DFT results

Compound & Space group & System & Theory & Remark & Work function [eV] & experiment \\
\hline
HfZrN2 & P-6m2 & (11-20) surface, 6.3 Å film & DFT-PBE & - & 3.80 & - \\
CoCuGeSi & Pmn21 & (010) surface, 5.6 Å film & DFT-PBE & - & 4.82 & - \\
TiMoCo₂Si₂ & Pmc2₁ & (010) slab, thickness t = 20.6 Å & DFT-PBEsol & - & 4.07 & - \\
rhombohedral GeSe & - & free-standing 2D crystal, 3-layer & r2SCAN+rVV10 & doubtful & 5.28 & GeSe (Pnma): work function = 5.27 eV (photoemission) \\
AgCuIn4 & - & (100) film, about 10 Å thick & DFT-r2SCAN & - & 4.07 & - \\
RuRhAl₂ & P4/mmm & (110) slab, thickness t = 6.3 Å & DFT (LDA) & - & 5.00 & - \\
W₂GeSi₃ & Amm2 & (010) slab, thickness t = 9.1 Å & DFT-PBEsol & - & 4.44 & - \\
Ni₂MnGa & I4/mmm & (100) slab, thickness t = 7.5 Å & DFT-PBEsol & - & 4.58 & - \\
TiRuNiGa & P4mm & (110) slab, thickness t = 4.3 Å & DFT-PBE & - & 4.54 & - \\
TiNiGeSi & Pmn2₁ & (100) slab, thickness t = 7.6 Å & DFT-PBE & - & 4.15 & - \\
Ni₃Al₄ & C2/m & (001) slab, thickness t = 9.0 Å & DFT-PBEsol & - & 4.52 & - \\
CrCo & - & (110) surface slab, thickness ≈ 9 Å, indexed as {100} in the underlying cubic cell, W substituted for the outermost Cr & DFT-PBEsol & - & 4.71 & - \\